DFT results

PET-OMat-S (machine-learned potential) predicts that PtFe6Ni7 in P4/mmm (1.5 GPa) has a volume per atom of 11.5 Å³/atom. r2SCAN+D3(BJ) gives Mg2SnSiN4 in I-4 a calculated band gap of 2.64 eV. SCAN0 predicts that MnCO3 in P2/c (spins up-up-down) has a calculated band gap of 6.07 eV. r²SCAN gives Sc3Ti3FeBiSb in P-62c an E_form of -0.49 eV per atom. GGA-PBEsol gives LiYbS2 in R-3m a volume per atom of 18.8 Å³/atom. HSE06+D3 gives CSe2 in P42/mnm a calculated direct band gap of 3.266 eV. r2SCAN+SOC gives Pt2GeSi2 in P63/mmc a density of states within about 0.2 eV of the Fermi energy of 0.287 states/eV per atom. GGA-PBEsol predicts that MgCo6GaC2 in Fm-3m has a magnetic moment of 0.09 μB per atom. r2SCAN+D3(BJ) predicts that TaMo3Se8 in P-6m2 has a cell parameter a of 3.342 Å, a cell length c of 25.90 Å, a crystal density of 7.295 g cm⁻³, a mean nearest-neighbour distance of 2.543 Å, a d_min(Ta–first shell) of 2.569 Å and a longest Ta–neighbour distance in the first coordination sphere of 2.569 Å. r²SCAN gives Al4NP2Sb in Pm a crystal density of 3.295 g cm⁻³, a mean nearest-neighbour distance of 2.179 Å, a cell parameter a of 6.573 Å, a lattice parameter b of 3.726 Å, a cell length c of 6.672 Å and an angle between the a and c axes of the conventional cell of 109.5 deg. GGA-PBEsol gives AlBiO3 in C2/m (biaxial ε_∥ = -2%, (001) plane) a harmonic average of the effective mass of holes over crystal directions of 1.308 mₑ, a median photon energy of the optical transitions of 6.078 eV, an E(ε) − E(0) of 5.184 meV atom⁻¹ and an avg. in-plane stress (+ = tension) of -3.103 GPa. r²SCAN predicts that Mn2GeCl6 in C2/m (on the lattice of Mn2GeBr6) has a maximum local spin moment of 4.547 μ_B. HSE gives Ca5MgTe5S in Cm a calculated direct band gap of 2.900 eV and a harmonic average of the effective mass of holes over crystal directions of 0.412 mₑ. HISS gives Hf2NbIn in Cmcm a calculated band gap of 0.00 eV. GFN1-xTB (tight binding) predicts that ordered CuI0.75Cl0.25 in P-43m (under biaxial strain of -1.5% in the (001) plane, other dimensions fixed) has a harmonic average of the effective mass of holes over crystal directions of 0.991 mₑ, an E(ε) − E(0) of 4.559 meV atom⁻¹ and an avg. in-plane stress (+ = tension) of -1.840 GPa. HSE06+D3(BJ) predicts that NbW3S4Se4 in P-6m2 has a density of states within about 0.4 eV of the Fermi energy of 0.162 states/eV per atom. GGA-PBEsol predicts that In2Ga3P4Sb in Cm has a volume per atom of 23.6 Å³/atom. r²SCAN predicts that C14H10N4O4 in P-1 (-1.6% axial strain in the [100] direction) has a calculated band gap of 2.81 eV. HSE gives Nb7Ti in I4/mmm a density of states within about 0.2 eV of the Fermi energy of 1.283 states/eV per atom, an elastic constant C13 of 137.7 GPa, an elastic constant C33 of 236.3 GPa, a ν (Hill average) of 0.431, a longitudinal sound velocity v_l (polycrystalline) of 4.998 km s⁻¹ and a polycrystalline transverse sound velocity of 1.742 km s⁻¹. revPBE0 gives chalcopyrite AgGaSe2 in I-42d (2 GPa) a calculated direct band gap of 2.216 eV. When AgGaSe2 (chalcopyrite, I-42d) at ambient pressure is measured, the band gap is 1.83 eV (300 K). SevenNet-0 (machine-learned potential) predicts that CdNi5 in Cmmm has an E_form of 0.10 eV per atom. optB88-vdW predicts that C4H4I2ZnN2 in Imma (1.5 GPa) has a calculated direct band gap of 1.557 eV. GGA-PBEsol predicts that L12 Pt3Sn in Pm-3m has a volume per atom of 16.1 Å³/atom. In the lab, it shows a volume of 16.00 Å³/atom (diffraction). DD-PBE0 gives BaSrPb2Se4 in P2/m a calculated direct band gap of 2.060 eV.